Simulation summary

Q: What does HSE06@PBE give for WMo3Se8 in Pmm2?
A: The calculated energy band gap is 1.30 eV.

Task: estimate the PBE+D3(BJ) result for Bi2Te3-type In2Te3 (+2.4% biaxial strain in the (0001) plane, other dimensions held).
Answer: DOS near EF (about ±0.2 eV) 0.283 states/eV per atom, strain energy per atom 10.93 meV per atom and mean in-plane stress (negative in compression) 2.301 GPa

Q: What does PBEsol give for CaCo2Zn9 in P6/mmm (-1.2% biaxial strain in the (0001) plane)?
A: The a-axis lattice constant is 8.234 angstrom, the c lattice constant is 2.967 angstrom, the density is 7.115 g/cc, the average nearest-neighbor distance ⟨dNN⟩ is 2.493 angstrom, the distance from zinc to the closest atom in its first coordination shell is 2.377 angstrom and the first-shell Zn bond distance (max.) is 3.105 angstrom.

Q: What does PET-OMat-S (machine-learned potential) give for In3Al2NSb4 in R3m?
A: The mean atomic volume is 29.7 Å^3/atom.

When unstrained BN (hexagonal, AA' stacking, P63/mmc) is measured, the highest zone-centre phonon is 1366 cm⁻¹ (Raman spectroscopy).
Q: What does PET-OMat-S (machine-learned potential) give for w-BN in P63mc (-1% biaxial strain in the (10-10) plane) (remark: without LO-TO splitting)?
A: The highest phonon wavenumber at q = 0 (without LO–TO splitting) is 1125 cm⁻¹.

Q: What does PBEsol give for ordered Cd0.5Zn0.5Se in P3m1 (+1.5% shear strain between [1-100] and [0001])?
A: The average nearest-neighbor distance ⟨dNN⟩ is 2.493 angstrom, the distance from zinc to the closest atom in its first coordination shell is 2.440 angstrom and the first-shell Zn bond distance (max.) is 2.496 angstrom.

Q: What does r2SCAN give for B2 NiMn in Pm-3m?
A: The ΔHf is -0.31 eV/atom.

Q: What does PBEsol give for GeSi2O6 in C2 (+2% biaxial strain in the (001) plane)?
A: The conduction-band effective mass is 0.53 m₀.